Computed values

CuRhAl [Pmmm]; PET-OMat-S (machine-learned potential); ΔH_f -0.3 eV/atom
trigonal BaSnCO [P3m1, trigonal]; SevenNet-0 (machine-learned potential); elastic stiffness c11 111.3 GPa; elastic stiffness c12 54.15 GPa; elastic stiffness c13 52.48 GPa; elastic stiffness c33 116.1 GPa; elastic stiffness c44 -6.91 GPa
zinc-blende BP; r2SCAN; bulk elastic modulus 170 GPa; vs expt.: bulk modulus = 173 GPa (zinc blende, elastic measurements)
monoclinic Mg2GaAl3O8 [Cm, monoclinic], +0.75% uniaxial strain along [010]; MACE-MPA-0 (machine-learned potential); total energy per atom referenced to zero strain 0.224 meV atom⁻¹; tension-positive uniaxial stress 0.940 GPa
monoclinic LaScSi2O7 [C2, monoclinic]; r2SCAN; average electron effective mass 2.15 m_0
orthorhombic MnFePdNi5 [Immm, orthorhombic], +2.4% biaxial strain in the (010) plane, other dimensions held; PBEsol; mean NN distance 2.530 Å; minimum first-shell coordination distance d_min of Ni 2.530 Å; first-shell Ni bond distance (max.) 2.589 Å
monoclinic Sc3AlO6 [Cm, monoclinic]; MACE-MPA-0 (machine-learned potential); volume per atom 12 Å^3/atom
Li2Ca2Mg2O5 [P-3m1]; PBE (remark: without LO-TO splitting); ω_max(Γ) 632 1/cm
klockmannite CuSe, +2% biaxial strain in the (0001) plane; PBE+D4; average DOS within approximately ±0.4 eV of the Fermi level 0.381 states/eV per atom
rhombohedral PbBr2 [R-3m, rhombohedral]; rev-vdW-DF2; average electron effective mass 0.43 m_0
hexagonal Na3Cl2Br [P-6m2, hexagonal]; r2SCAN; volume per atom 23 Å^3/atom
orthorhombic SnRuSe4 [Cmmm, orthorhombic]; PBE; average DOS within approximately ±0.4 eV of the Fermi level 0.867 states/eV per atom
rhombohedral InAlO3 [R-3, rhombohedral]; PBEsol; volume per atom 11 Å^3/atom
CuF2, 2D slab; RPBE+D3; largest local spin magnetic moment μ_spin 0.000 μ_B
orthorhombic MoO3 [Cmcm, orthorhombic], +1.2% shear strain between [100] and [001]; LDA; theoretical bandgap energy 0.0 eV; vs expt.: unstrained MoO3 (orthorhombic alpha-MoO3, Pnma): band gap = 3.2 eV
LiMnOS [R3m], at 8 GPa; PBEsol; volume per atom 10 Å^3/atom
trigonal Mg7Mn5O12 [P3m1, trigonal]; PBE+U; volume per atom 10 Å^3/atom
tetragonal Hg5S3Se2 [I-4m2, tetragonal]; LDA; lowest Γ-point phonon frequency excluding acoustic modes (imaginary reported as negative) 17.05 1/cm
orthorhombic WMoS6 [Amm2, orthorhombic], +4.5% biaxial strain in the (001) plane; rVV10; volume per atom 23 Å^3/atom
monoclinic Ag2InGaO4 [C2/m, monoclinic]; r2SCAN (remark: doubtful); directionally averaged hole effective mass (harmonic mean) 0.812 m_0
hexagonal CdS; r2SCAN; ΔH_f -0.8 eV/atom; vs expt.: formation enthalpy = -0.772 eV/atom (298 K)
MgCuZn [Imma]; SevenNet-l3i5 (machine-learned potential); ΔH_f -0.2 eV/atom
ScGe2NbO8 [I-4], +2% uniaxial strain along [001]; MACE-MPA-0 (machine-learned potential); volume per atom 11 Å^3/atom
trigonal PdPtSbP [P3m1, trigonal]; PBE; theoretical bandgap energy 0.0 eV
trigonal Zn2STe [P3m1, trigonal], -2.25% biaxial strain in the (11-20) plane, other dimensions held; LDA; lowest Γ-point phonon frequency excluding acoustic modes (imaginary reported as negative) 40.15 1/cm
rhombohedral ZnSnO3 [R3c, rhombohedral], +3% biaxial strain in the (0001) plane, other dimensions held; LDA (remark: doubtful); mean electronic dielectric constant ε_∞ 5.886; n_∞ (orientational average) 2.426
In4PAsSb2 [I-4], +1.5% biaxial strain in the (001) plane, other dimensions held; LDA; mean NN distance 2.642 Å; minimum first-shell coordination distance d_min of As 2.648 Å; first-shell As bond distance (max.) 2.648 Å
GeS, 2D slab, +1% biaxial strain in its plane; HSEsol; theoretical bandgap energy 2.5 eV
trigonal YFeTeO6 [P-31c, trigonal]; r2SCAN; theoretical lowest unoccupied minus highest occupied band energy on the Brillouin-zone sampling grid (can exceed the band gap, 0 if smaller than 0.1 eV) 1.58 eV
wurtzite SiGe [P6_3mc, hexagonal]; HSE06@PBE; theoretical bandgap energy 1.0 eV; vs expt.: Si0.5Ge0.5 (alloy, amorphous): optical gap = 1.43 eV (film, hydrogenated a-Si,Ge:H, about 50 at.% Ge, magnetron sputtered, Tauc plot)
tetragonal Si2GeSn [P-4m2, tetragonal], -3% uniaxial strain along [001], other dimensions held; r2SCAN (remark: without LO-TO splitting); ω_max(Γ) 391 1/cm
hollandite-type RbRu4O8, +1.2% biaxial strain in the (001) plane; PBEsol; volume per atom 12 Å^3/atom